Computed values

NbWMo2S8 (Pmm2), neutral S vacancy (V_{S}) (site 1 of 4), 24-atom supercell / DFT (PBEsol) / DOS near E_F (about ±0.4 eV): 0.321 states/eV per atom
ZrNi4Zn (F-43m), neutral Zr vacancy (V_{Zr}), 24-atom supercell / DFT (PBEsol) / mean outward displacement of first-shell atoms from the defect site: -0.066 Å / largest host-atom relaxation distance: 0.330 Å
AgCuAl2(110) (P4mm), film 7.9 angstroms in thickness / DFT (PBE) (remark: doubtful: it includes the strain energy of another functional's geometry) / surface energy γ: 0.96 J/m^2
LiCoAs(100) (P4/nmm), film 5.6 angstroms in thickness / DFT (PBE) / E_vac − E_F: 4.09 eV
TlI (Fm-3m), (001) surface, 14.2 Å film / DFT-LDA / computed minimum vertical band gap: 2.328 eV; vs lab value: bulk TlI (Cmcm): band gap 2.8 eV
WS2 (P63/mmc) / PET-OMAD-S+D3(BJ) (machine-learned potential) / volume per atom: 16.5 Å^3/atom; vs lab value: volume 17.68 Å³/atom (diffraction)
GeTiO3 (R-3), isolated sheet, 2-layer / DFT-LDA / electron affinity χ: 4.20 eV
BN (P-6m2), C atom occupying a N lattice site (C_{N}) (site 1 of 2), sublattice concentration 1/24 / MACE-MPA-0 (machine-learned potential) (remark: doubtful: it includes the strain energy of another functional's geometry) / ΔE_sub: 3.86 eV
TaW6 (C2/m), (001) surface, 7.0 Å film / DFT (PBEsol) / DOS near E_F (about ±0.2 eV): 0.774 states/eV per atom
MoP2(010) (Cmc21), film 22.3 angstroms in thickness / DFT (PBE) (remark: doubtful: it includes the strain energy of another functional's geometry) / surface energy γ: 1.28 J/m^2
InS(010) (Pnnm), film 10.7 angstroms in thickness / DFT (PBE) / E_vac − E_F: 4.26 eV
Al2Se3 (Cc), (010) surface, 13.4 Å film / MACE-MPA-0 (machine-learned potential) / surface energy γ: 0.41 J/m^2
sinoite (Si2N2O), (010) slab, film 8.3 angstroms in thickness / HSE06@PBE / E_vac − E_VBM: 7.45 eV
HfSnS2Se2 (P3m1) / r2SCAN+D3(BJ) / a-axis length: 3.716 Å / c-axis lattice parameter: 12.25 Å
RuPtCu2Al4 (Cmm2), Fe substituting for Al (site 1 of 3), 6.25% Fe / DFT (PBE) / a-axis length: 5.110 Å / unit-cell edge length b: 8.221 Å / c-axis lattice parameter: 5.229 Å / mean dopant–neighbour distance over the 12 closest atoms: 2.705 Å / ΔV_atom/V_atom: -0.291 %
HfRu2IrO8 (Immm), As atom occupying an O lattice site (As_{O}) (next to 1 Hf and 2 Ru), sublattice concentration 1/16 / DFT (PBEsol) / ΔE_sub: 5.11 eV